Calculated properties

With r2SCAN+rVV10, we obtain for monoclinic LaYNb2O8 (C2, No. 5) (uniaxially strained by -1.5% along [010], zero transverse strain) a total energy per atom referenced to zero strain of 1.982 meV per atom and a uniaxial normal stress (compression negative) of -3.286 GPa.
Calculations on trigonal Ga2InP2Sb (P3m1, No. 156) with PET-OMAD-S (machine-learned potential) yield a single-crystal elastic constant C44 of 25.05 GPa, a Hill-averaged Poisson ratio of 0.296, a HV (empirical estimate) of 4.426 GPa, an aggregate compressional wave velocity VP of 4.524 km/s, a S-wave velocity of the polycrystalline material of 2.435 km/s and a ΘD (elastic) of 278.6 K.
With HSE06@PBE, we obtain for ilmenite-type magnesium metastannate (R-3, No. 148) (P = 2.5 GPa) a computed bandgap energy of 4.6 eV. Experimentally, MgSnO3 (phase not stated) has an optical gap of 3.38 eV (film, direct allowed, spray-deposited from 1:1 Mg:Sn solution, annealed at 500 C, Tauc plot).
With PBE+D3(BJ), we obtain for hexagonal HfSTe (P6_3mc, No. 186) a density of 7.418 g/cm3, a mean nearest-neighbour (NN) spacing of 2.662 angstrom, an a of 3.670 angstrom, a unit-cell edge length c of 12.98 angstrom and a mean bond length between the Hf site and its 6 nearest neighbours of 2.725 angstrom.
With GW (G0W0@PBE), we obtain for monoclinic ZrPtS2Se2 (Pm, No. 6) a computed bandgap energy of 0.9 eV.
Calculations on trigonal MgZnO2 (P3m1, No. 156) (-1.5% equibiaxial strain in (0001)) with DFT-PBE (remark: without LO-TO splitting) yield a highest phonon wavenumber at q = 0 (without LO–TO splitting) of 528 1/cm.
Calculations on Ni2GeSi (P21/m) with DFT-r2SCAN yield a mean density of states in a window of roughly ±0.2 eV centred on EF of 0.273 states/eV per atom.
Calculations on YInF6 (P4/mmm) (-1.5% biaxial strain in the (110) plane) with DFT-r2SCAN yield a computed minimum vertical band gap of 5.884 eV.
Calculations on tetragonal CdZnSe2 (I-42d, No. 122) with DFT-PBE yield a Hill-averaged shear modulus GH of 20.24 GPa, a Young's modulus E in the Hill approximation of 53.61 GPa, a single-crystal elastic constant C11 of 68.35 GPa, a single-crystal elastic constant C12 of 42.83 GPa and a single-crystal elastic constant C13 of 42.47 GPa.
With DFT-r2SCAN, we obtain for hexagonal titanium dioxide (P6_222, No. 180) a density of 2.234 g/cm3, a mean nearest-neighbour (NN) spacing of 1.812 angstrom, an a of 5.720 angstrom, a unit-cell edge length c of 6.286 angstrom and a minimum pair distance r_min around Ti sites of 1.812 angstrom. Experimentally, TiO2 (rutile, P42/mnm) has a density of 4.25 g/cm³.
Calculations on monoclinic Al8Se5S3 (Pm, No. 6) with PBE+D3(BJ) yield an a of 6.335 angstrom, a lattice parameter b of 3.661 angstrom, a unit-cell edge length c of 16.19 angstrom, a density of 3.126 g/cm3, a mean nearest-neighbour (NN) spacing of 2.375 angstrom and a lattice angle β of the conventional cell of 90.33 °.
With DFT-PBEsol, we obtain for rhombohedral SbGa3O6 (R3, No. 146) a computed minimum vertical band gap of 2.017 eV.
With PBE+D3(BJ), we obtain for hexagonal Ga2TeSe (P-6m2, No. 187) (P = 3 GPa) a mean atomic volume of 25 Å^3/atom.
With PET-OMAD-S (machine-learned potential), we obtain for orthorhombic BaBC7 (Amm2, No. 38) a lowest optical phonon frequency at Γ (imaginary shown as negative) of 120.9 1/cm.
Calculations on orthorhombic germania (C222_1, No. 20) (-2% equibiaxial strain in (001)) with DFT-PBEsol yield a CBM effective mass of 0.47 m_e.
Calculations on PtAgCuNi (Pmmm) with DFT-PBEsol yield a mean atomic volume of 13 Å^3/atom.
Calculations on γ-CuBr (F-43m) (+3% biaxial strain in the (001) plane) with DFT (LDA) yield a computed minimum vertical band gap of 0.302 eV. In experiments on unstrained CuBr (cubic, F-43m), the band gap is 2.94 eV (300 K, direct).
With DFT-PBEsol, we obtain for monoclinic LaPb2TaO6 (C2/m, No. 12) a hole conductivity effective mass (directional harmonic mean) of 0.822 m_e.
Calculations on cubic BaSrMgReO6 (F-43m, No. 216) (uniaxial [001] strain of +1.5%) with DFT-r2SCAN yield a mean density of states in a window of roughly ±0.2 eV centred on EF of 0.358 states/eV per atom, a near-EF spin polarization of 99.45 % and a max. atomic spin moment ms of 0.817 μB.
With DFT-PBE, we obtain for trigonal TlGaBi2 (P3m1, No. 156) a mean atomic volume of 38 Å^3/atom.
Calculations on ZrTiN2 (P-6m2) with DFT-PBE yield a mean atomic volume of 11 Å^3/atom.
Calculations on Co4InGe3 (R3) with DFT-r2SCAN yield a mean density of states in a window of roughly ±0.2 eV centred on EF of 0.241 states/eV per atom, a near-EF spin polarization of 51.24 % and a max. atomic spin moment ms of 0.867 μB.
With DFT (LDA), we obtain for rock-salt HfN (Fm-3m) a mean density of states in a window of roughly ±0.2 eV centred on EF of 0.288 states/eV per atom and a mean Fermi velocity ⟨vF⟩ of 11.39 10⁵ m/s.
Calculations on beta-silicon nitride (initially P63/m) with DFT-PBEsol yield a single-crystal elastic constant C33 of 533.4 GPa and a single-crystal elastic constant C44 of 96.50 GPa. As measured, it has a C33 of 600 GPa (β, whiskers) and a C44 of 108 GPa (β, single crystal).
With DFT (LDA), we obtain for rhombohedral PbMgS2 (R3m, No. 160) a mean atomic volume of 27 Å^3/atom.
With PET-OMat-S (machine-learned potential), we obtain for tetragonal Ti2Pd3AlI2 (I-4m2, No. 119) (remark: doubtful: it includes the strain energy of another functional's geometry) a formation enthalpy of -0.5 eV atom⁻¹.
Calculations on orthorhombic BaPbZr2O6 (Pmm2, No. 25) with DFT (LDA) yield a formation enthalpy of -3.2 eV atom⁻¹.
Calculations on trigonal CoAg3Cu2Sn6 (P-3m1, No. 164) (uniaxial [11-20] strain of +1%) with DFT-PBEsol yield a computed bandgap energy of 0.0 eV.
Calculations on tetragonal gallium phosphate (I-4, No. 82) with DFT-PBE yield a mean atomic volume of 16 Å^3/atom. As measured, GaPO4 (P3121) has a volume of 12.74 Å³/atom (293 K, diffraction).
With rev-vdW-DF2, we obtain for monoclinic ZnSnO2 (Pm, No. 6) a mean atomic volume of 15 Å^3/atom.
Calculations on ZrMoN2 (R-3m) with DFT-PBE yield a mean density of states in a window of roughly ±0.2 eV centred on EF of 0.560 states/eV per atom and a mean Fermi velocity ⟨vF⟩ of 4.664 10⁵ m/s.
With PET-MAD-S 1.6 (machine-learned potential), we obtain for orthorhombic Hf3Ni2Si3 (Cmcm, No. 63) (+3.6% equibiaxial strain in (100)) a total energy per atom referenced to zero strain of 26.46 meV per atom and a mean in-plane stress σ∥ (positive = tensile) of 7.564 GPa.